formula  symmetry  system  functional  remark  formation energy [eV per atom]  measured
LiBiV4O12  P-1  -  PBEsol  -  -2.25  -
NaCr₁₁O₁₇  R3m, No. 160  -  PBE+U  -  -2.17  -
HfGeTe₄  Cmc2₁, No. 36  -  LDA  -  -0.46  -
Ti₂TaNbCo₈  P3m1, No. 156  -  PBE+rVV10L  doubtful: it includes the strain energy of another functional's geometry  -0.25  -
PtMoS₄  P6̄m2, No. 187  -  rev-vdW-DF2  -  -0.49  -
ZrV2N3  Immm  -  MACE-MPA-0 (machine-learned potential)  -  -1.19  -
Ru₂Si  Pnma, No. 62  -  PET-OMat-S (machine-learned potential)  -  -0.38  -
TiTaNbC₃  P3̄m1, No. 164  ordering with P3̄m1 symmetry, 33% of pairs unlike  PBEsol  -  -0.78  -
TiO₂  Pnma, No. 62  -  PBE  -  -3.05  TiO2 (phase not stated): formation enthalpy = -944 kJ/mol (298 K)
CoPt  Pm3̄m, No. 221  -  PBEsol  -  0.12  CoPt (P4/mmm): formation enthalpy = -25 kJ/mol (thermochemical compilation)
ScV2N2Br  P-6m2  -  PBEsol  -  -1.09  -
InAl2NAs2  I-4m2  -  r2SCAN  doubtful: it includes the strain energy of another functional's geometry  -0.49  -
HfWO₅  Pm, No. 6  -  PBE  doubtful: it includes the strain energy of another functional's geometry  -2.62  -
NbWCo₆  P6̄m2, No. 187  -  PBEsol  doubtful  -0.19  -
CuAlO₂  P3m1, No. 156  -  PBE  -  -1.63  -
ZrTa₃WC₅  Cm, No. 8  -  MACE-MPA-0 (machine-learned potential)  -  -0.58  -
PbNb2O6  R3  -  PBEsol  -  -2.48  -
Sn₃Sb₄  P6₃/m, No. 176  -  PBE  -  0.18  -
MgGe₂Br₆  P3̄m1, No. 164  -  rVV10  -  -1.18  -
Re2S3Te  P3m1  -  PBEsol  doubtful: it includes the strain energy of another functional's geometry  -0.19  -
ScY₂AlO₆  R3, No. 146  -  SevenNet-l3i5 (machine-learned potential)  -  -3.31  -
CoAg  P-6m2  -  PBEsol  -  0.47  -
RhCo₂Ni  Pmm2, No. 25  -  PBE  -  0.02  -
KBa4Sb3O  I4/mcm  -  r2SCAN  doubtful: it includes the strain energy of another functional's geometry  -1.54  -
W₃SnSSe₇  P3m1, No. 156  -  PBE+D3(BJ)  -  -0.42  -
BaSrHf2O6  Amm2  -  r2SCAN  -  -3.64  -
AuHg₃O₂  Pmma, No. 51  -  PBE+D3(BJ)  -  -0.06  -
LiRuIn2  Fm-3m  -  PET-OMAD-S (machine-learned potential)  -  -0.17  -
ordered In₀.₂₅Ga₀.₇₅Te  P3m1, No. 156  -  PET-MAD-S 1.6+D3(BJ) (machine-learned potential)  -  -0.43  -
Li₂AgTl  Fm3̄m, No. 225  -  PBEsol  -  -0.24  -
In2Y3Al3N8  Pm  -  PET-OMat-S (machine-learned potential)  -  -1.03  -
W₃GeSi₅  Cm, No. 8  -  revTPSS  doubtful: it includes the strain energy of another functional's geometry  -0.42  -